Computed values

eulytite (bismuth orthosilicate); r2SCAN+rVV10, corrected for spin-orbit coupling; computed electronic band gap 3.93 eV; vs experimental value: optical gap = 4.35 eV (single crystal, transmission cut-off wavelength)
niobium tin carbide MAX phase; vdW-DF3-opt2; formation energy from the elements -0.49 eV/atom